With MACE-MPA-0 (machine-learned potential), we obtain for AgZr2 [Fd-3m] a total energy with respect to the Cmmm structure of 10.95 meV atom⁻¹.

With PBE, we obtain for CaRh2 [Fd-3m] (at 5 GPa) a DOS within ~0.2 eV of EF of 1.044 states/eV per atom.

Calculations on Ni3Cu3Sn2 [Pmm2] (ε_biax = +1% in the (001) plane) with PBE yield a V/N of 13.8 A^3/atom.

Calculations on Mg2Cd2ZnHgTe6 [P1] (C2 configuration, 75% heteroatomic pairs) with LDA yield a V/N of 31.7 A^3/atom.

With r2SCAN, we obtain for Tl4Cl3Br [Pmmm] a calculated minimum direct band gap of 1.944 eV.

With HSE06@PBE, we obtain for wurtzite ZnTe a calculated electronic band gap of 2.12 eV. Experimentally, ZnTe (P63mc) has a band gap of 2.3 eV (nanostructure, micro-photoluminescence of single nanowires at room temperature).

Calculations on W2MoO9 [Cmmm] (uniaxial strain ε = -0.75% along [001]) with PBEsol yield a lattice parameter a of 7.411 angstrom, a lattice constant b of 12.80 angstrom, a lattice parameter c of 3.774 angstrom, a volumetric mass density of 5.634 g/cm^3, a nearest-neighbor distance averaged over all atoms of 1.894 angstrom and a min. O–1NN distance of 1.887 angstrom.

Calculations on NaAgO [I4/mmm] (uniaxial strain ε = -1% along [001]) with PBE yield a lattice parameter a of 9.575 angstrom, a lattice parameter c of 4.646 angstrom, a volumetric mass density of 4.580 g/cm^3, a nearest-neighbor distance averaged over all atoms of 2.169 angstrom, a min. Na–1NN distance of 2.343 angstrom and a distance from Na to its farthest first-shell neighbor of 2.400 angstrom. Measurements on unstrained NaAgO (I4/mmm) find a = 9.52, c = 4.617 Å (diffraction).

Calculations on Zr2Ni8AgGa [R3m] with SevenNet-l3i5 (machine-learned potential) (remark: without LO-TO splitting) yield a highest phonon wavenumber at q = 0 (without LO–TO splitting) of 335 cm^-1.

Calculations on LiAg [R-3m] with PBE yield a V/N of 16.6 A^3/atom. Experiment gives LiAg (Pm-3m) a volume of 15.90 Å³/atom (diffraction).

With HSE06, we obtain for a sheet of ZnSn2O3 an E_vac − E_VBM of 5.51 eV.

Calculations on LaYAl2O6 [R32] with r2SCAN (remark: doubtful) yield a directionally averaged hole effective mass (harmonic mean) of 1.040 m₀.

With HSE06, we obtain for a sheet of ScGe2SbSe5 (-3% biaxial strain in its plane) (remark: doubtful) an electron affinity (EA) of 3.85 eV.

Calculations on β-quartz SiO2 (ε_biax = -1.6% in the (0001) plane) with non-SCC DFTB (tight binding) (remark: without LO-TO splitting) yield a highest phonon wavenumber at q = 0 (without LO–TO splitting) of 1225 cm^-1. Experimentally, unstrained SiO2 (rutile (stishovite), P42/mnm) has a highest zone-centre phonon of 967 cm⁻¹ (Raman scattering).

Calculations on Pd with LDA yield a V/N of 14.2 A^3/atom. In experiments on it, the volume is 14.75 Å³/atom (diffraction).

Calculations on CsNaMnF6 [F-43m] with PBE+U (remark: doubtful) yield a directionally averaged hole effective mass (harmonic mean) of 3.247 m₀.